MACE-MPA-0 (machine-learned potential) run on Al6TiLu (P4/mmm, no. 123) finished: volume = 17.0 Å³/atom
TM run on Al4GaAs2P3 (I-4m2, no. 119) finished: hole mass (harmonic mean over directions) = 0.329 m_e
DFT-PBEsol run on Cu2ZrSc3 (P4/mmm, no. 123) finished: volume = 18.5 Å³/atom
DFT-PBEsol run on VTlCs2Se4 (I-42m, no. 121), -2.25% [110] uniaxial strain, lateral dimensions fixed (remark: without LO-TO splitting) finished: highest zone-center phonon = 382 cm-1
DFT-PBEsol run on LaYMo2N6 (Amm2) (remark: doubtful) finished: static dielectric constant = 26.3
DFT-HSE06 run on InCaGe (P3m1, no. 156), cell parameters taken from BaInGe finished: theoretical band gap = 0.00 eV
PET-OMat-S (machine-learned potential) run on NaScS2 (P-3m1) finished: lowest optical phonon at the zone centre (negative if imaginary) = 111.2 cm⁻¹
DFT (LDA) run on Be4Se3O (P-43m, no. 215) finished: mean electronic relative permittivity = 6.196, long-wavelength refractive index (mean over directions) = 2.489, birefringence (extraordinary less ordinary index) = 0.000
mBEEF run on MgCaS2 (P4/mmm, no. 123) finished: formation energy = -1.90 eV/atom
r2SCAN+SOC run on Ti6Zr3CN2 (C2/m, no. 12) finished: density of states within about 0.4 eV of the Fermi level = 0.653 states/eV per atom
PET-MAD-S 1.6 (machine-learned potential) run on Cu3Sn (P63/mmc), +1.5% biaxial strain in the (11-20) plane finished: volume = 14.3 Å³/atom [lab value: unstrained Cu3Sn (Cmcm): volume 14.29 Å³/atom (293 K, diffraction)]
MACE-MPA-0 (machine-learned potential) run on InAl2Co6Hf3 (Immm, no. 71) finished: shear modulus (Hill average) = 87.83 GPa, Young's modulus (Hill average) = 226.2 GPa, highest zone-centre vibration of the computed cell = 299.5 cm⁻¹, energy of mixing from HfCo2Al and HfCo2In in the Fm-3m structure = 9.858 meV/atom, Poisson's ratio (Hill average) = 0.288, longitudinal speed of sound in a polycrystal = 5.318 km/s